monoclinic As2GaIn (Cm), +1.6% uniaxial strain along [010] / PBEsol / volume: 25.5 Å³ per atom
tetragonal FeMn3Ni12 (P4/mmm), +1.5% biaxial strain in the (001) plane / LDA / volume: 10.4 Å³ per atom
orthorhombic TaW (Cmmm) / RPBE / volume: 17.3 Å³ per atom
orthorhombic Cd2Ge2SeTe3 (Pmmm) / PET-OMat-S (machine-learned potential) / volume: 26.9 Å³ per atom
cubic RuSi2 (Fm-3m) / SevenNet-l3i5 (machine-learned potential) / volume: 15.3 Å³ per atom
orthorhombic BaFe3O7Tb (Cmm2) / PBE+U / volume: 15.3 Å³ per atom
orthorhombic As2Ga3InSb2 (Cmm2) / SevenNet-0 (machine-learned potential) / volume: 28.3 Å³ per atom
Ge2SeTe (R-3m) / PBE / volume: 24.7 Å³ per atom
Bi2TeI (R-3m), -0.75% biaxial strain in the (0001) plane / CHGNet 0.3.0+D3(BJ) (machine-learned potential) / volume: 35.6 Å³ per atom
hexagonal La2O2S / PBEsol / volume: 19.2 Å³ per atom [observed: volume 19.70 Å³/atom (diffraction)]
trigonal CuInTe2 (P3m1) / PET-MAD-S 1.6 (machine-learned potential) / volume: 30.2 Å³ per atom [observed: CuInTe2 (I-42d): volume 29.33 Å³/atom (diffraction)]
In2Ga2As3P (P3m1), +3% biaxial strain in the (10-10) plane / PBE / volume: 27.2 Å³ per atom